DFT results

| Compound | Symmetry | System | Theory | Result | lab value |
|---|---|---|---|---|---|
| MgBr2 | #122 | - | r²SCAN+rVV10 | formation energy -1.60 eV per atom | MgBr2 (P-3m1): formation enthalpy = -524.2 kJ/mol (powder, 298 K, solution calorimetry) |
| UV2O8 | C2/m | no spin | r²SCAN+rVV10 | calculated density 5.55 g/cm3; cohesive energy Ec 6.25 eV per atom | UV2O8 (orthorhombic, Pnma): density = 4.43 g/cm³ (experimental density) |